First-principles data

Compound  Space group  System  measured  Method  Remark  Result
Fr2MoOI5  I4mm  -3% uniaxial strain along [110]  -  HSE06  not the ground state  largest spin moment on one atom 0.473 μB; energy relative to the unstrained cell 0.966 meV/atom; uniaxial stress, positive in tension -0.215 GPa
SrAu3  R-3m, No. 166  on the lattice of SrZn3  -  r²SCAN  -  density of states within about 0.2 eV of the Fermi level 0.223 states/eV per atom; mean Fermi velocity 8.151 10⁵ m/s; Drude plasma energy (mean over directions) 4.433 eV; Drude plasma energy (in the basal plane) 5.067 eV; Drude plasma energy (along c) 2.754 eV; resistivity times mean free path, ρλ (mean over directions) 23.16 10⁻¹⁶ Ω m²
CaCo3ZnAl  P2/m, No. 10  -  -  r²SCAN  -  volume 15 Å³ per atom
Ti4Pt  R-3m, No. 166  -  -  r²SCAN  without LO-TO splitting  top optical phonon 267 cm⁻¹
CsLaTe2  R-3m, No. 166  -  -  optB88-vdW  -  lowest optical phonon at the zone centre (negative if imaginary) 54.73 cm⁻¹
ordered ZrS0.5SeTe0.5  Pm, No. 6  +1.6% uniaxial strain along [001]  -  r²SCAN+D3(BJ)  -  volume 27 Å³ per atom
Mg4Zn3Ga  P4/mmm  -  -  SevenNet-l3i5 (machine-learned potential)  -  energy of formation -0.1 eV per atom
Hf3Al5B  R32, No. 155  -  -  PBEsol  -  energy of formation -0.2 eV per atom
TiMoCo2  Cmmm, No. 65  -  -  PBEsol  -  lowest optical phonon at the zone centre (negative if imaginary) 76.71 cm⁻¹
ordered Ti0.5Hf0.5S2  P-6m2, No. 187  -  -  HSE06+D3(BJ)  -  lowest optical phonon at the zone centre (negative if imaginary) 30.89 cm⁻¹
NiCo2Si2  P3m1, No. 156  -  -  PBEsol  -  resistivity times mean free path, ρλ (in the basal plane) 8.405 10⁻¹⁶ Ω m²; resistivity times mean free path, ρλ (along c) 16.81 10⁻¹⁶ Ω m²; Poisson's ratio (Hill average) 0.322; longitudinal speed of sound in a polycrystal 7.037 km/s; transverse speed of sound in a polycrystal 3.604 km/s; elastic Debye temperature 532.2 K
BaHfP2O8  C2/m  +1.5% uniaxial strain along [001]  -  r²SCAN  -  lowest optical phonon at the zone centre (negative if imaginary) 42.25 cm⁻¹; mean electronic relative permittivity 2.817; long-wavelength refractive index (mean over directions) 1.678
NiCu2  Cmcm, No. 63  on the lattice of TiCu2  -  EAM (force field)  doubtful: it relaxed to a cell whose proportions differ from the given one's by over 8%  highest zone-centre vibration of the computed cell 190.3 cm⁻¹
WPt2Al  P4/mmm, No. 123  -  -  AM05  -  volume 15 Å³ per atom
ordered Cd0.2Mg0.8S0.4Se0.6  Imm2, No. 44  -  -  PBEsol  without LO-TO splitting  top optical phonon 354 cm⁻¹
V2PtC  R3m, No. 160  -  -  HSE06  -  volume 11 Å³ per atom
ordered AlClI0.5Br1.5  P1, No. 1  -  -  HSE06+D3(BJ)  -  mean electron mass 0.79 electron masses
CsPdO6Cl  P312, No. 149  -  -  PBEsol  -  static permittivity 10
ordered Ge0.25Sn0.75S1.75Se0.25  P3m1, No. 156  on the lattice of HfSn3S7Se  -  HSE06  -  calculated band gap 0.9 eV
3R-TaSe2  -  -  band gap = 0 eV (a metal, no gap)  HISS  -  calculated band gap 0.0 eV
TiPtPdZn  I-4m2, No. 119  on the lattice of ScPtPdZn  -  BLYP  -  density of states within about 0.2 eV of the Fermi level 0.855 states/eV per atom; mean Fermi velocity 2.012 10⁵ m/s
Sc5Co4Pt  P4/mmm, No. 123  -  -  HSE06  -  energy of formation -0.7 eV per atom
InAl5P6  P3m1, No. 156  -  -  HSE06  -  energy of formation -0.6 eV per atom
Cu2CdGeTe4  I-42m  -  -  PET-OMAD-S (machine-learned potential)  -  volume 28 Å³ per atom
HfMo2N2  Immm, No. 71  on the lattice of HfTi2N2  -  r²SCAN+rVV10  -  density of states within about 0.2 eV of the Fermi level 0.417 states/eV per atom
MoSe2  Pa-3, No. 205  -  -  PBEsol  -  density of states within about 0.4 eV of the Fermi level 0.620 states/eV per atom; spin polarisation near the Fermi level -12.38 %; highest zone-centre vibration of the computed cell 220.8 cm⁻¹; largest spin moment on one atom 1.536 μB
Sc2SbSe  R3m, No. 160  -  -  PET-MAD-S 1.6 (machine-learned potential)  -  volume 23 Å³ per atom
Al4N3P  P3m1, No. 156  on the lattice of Ga4N3P  -  r²SCAN  without LO-TO splitting  top optical phonon 729 cm⁻¹
ZrTa5Pt2  P-4m2, No. 115  on the lattice of TiTa5Pt2  -  HSE06  -  density of states within about 0.2 eV of the Fermi level 0.480 states/eV per atom
Sr2NiO3  Immm  -  -  LDA  -  net moment 0.0 μB per atom
Cu2YGaS4  I-4, No. 82  -  -  r²SCAN  without LO-TO splitting  top optical phonon 341 cm⁻¹
MgZn2O3  P-3m1  -  -  PET-MAD-S 1.6 (machine-learned potential)  -  mean lattice thermal conductivity at 300 K 8.247 W/(m K); lattice thermal conductivity across the c axis at 300 K 8.732 W/(m K); lattice thermal conductivity along the c axis at 300 K 7.275 W/(m K); mean lattice thermal conductivity at 300 K with a single isotope of each element 8.392 W/(m K)